First-principles data

Formula & Symmetry & Case & Method & Volume [Å³/atom] & lab value \\
\hline
ReRu2 & P63/mmc & - & PBEsol & 14 & - \\
W2GaCuO6 & #146 & (0001)-plane biaxial strain: -0.8% & HSE06 & 10 & - \\
Ba2CdBiAs & Cmc21 & - & r2SCAN & 36 & - \\
Ca2SrBaO4 & #123 & - & SevenNet-0 (machine-learned potential) & 17 & - \\
La2OTeS & #46 & - & r2SCAN & 26 & - \\
Fe5Mn & #216 & under 5 GPa & PBEsol & 11 & - \\
TiN & - & (001)-plane biaxial strain: +0.5% & PBEsol & 9 & unstrained TiN (Fm-3m): volume = 9.51 Å³/atom (diffraction) \\
SnMg2O4 & #12 & - & WC & 13 & - \\
ZnCdSi2P4 & #82 & - & PBEsol & 20 & - \\
Cd3MgSe2S2 & #35 & - & r2SCAN & 26 & - \\
zinc-blende Sn0.5Ge0.5 & - & (110)-plane biaxial strain: -1.5% & LDA & 27 & - \\
AlMg2NO2 & #36 & - & LDA & 11 & - \\
ordered GaP0.6As0.4 & #119 & - & r2SCAN & 21 & - \\
L12 Pt3Ti & - & - & optB86b-vdW & 15 & volume = 14.80 Å³/atom (diffraction) \\
Sn4SrSe3S2 & #71 & - & PBEsol & 26 & - \\
CoNiGeSi3 & R3m & -0.8% uniaxial strain along [0001] & vdW-DF-C09 & 13 & - \\